xenotime YPO4 | r²SCAN | linear pressure coefficient of Eg 32.8 meV/GPa | calculated volume deformation potential of the band gap aV -4.76 eV | calculated direct-gap volume deformation potential aV -5.59 eV | inverse volume compressibility 145 GPa; vs measured: bulk modulus = 149 GPa (zircon, 300 K, synchrotron powder XRD)
Ba2PdAmO6 [Fm-3m] | r²SCAN | μ0M 0.40 T | spin polarization P at the Fermi energy 100 %